| crystal | space group | case | theory | remark | volume [Å³ per atom] | experiment |
|---|---|---|---|---|---|---|
| Si3O4 | No. 14 | - | r2SCAN+rVV10 | - | 9.5 | - |
| SnGePb4 | No. 164 | - | r2SCAN | - | 37.3 | - |
| MoMnFeZn | F-43m | - | MS2 | doubtful | 13.3 | - |
| Cs3NaPd2H4 | No. 38 | - | PBEsol | - | 23.9 | - |
| BaSi2 | P4332 | +1.5% biaxial strain in the (001) plane | SevenNet-0 (machine-learned potential) | - | 25.8 | unstrained BaSi2 (P-3m1): volume = 25.20 Å³/atom (diffraction) |
| SrPd5 | No. 216 | - | PET-OMat-S (machine-learned potential) | - | 18.5 | SrPd5 (P6/mmm): volume = 18.37 Å³/atom (diffraction) |
| C2H7N3O2 | P-1 | +1.2% biaxial strain in the (010) plane | HSE06+D3 | - | 7.9 | unstrained C2H7N3O2 (P-1): volume = 7.98 Å³/atom (293 K, diffraction) |
| C2N2O6S2 | No. 15 | pressure: 6 GPa | r2SCAN+D3(BJ) | - | 10.5 | - |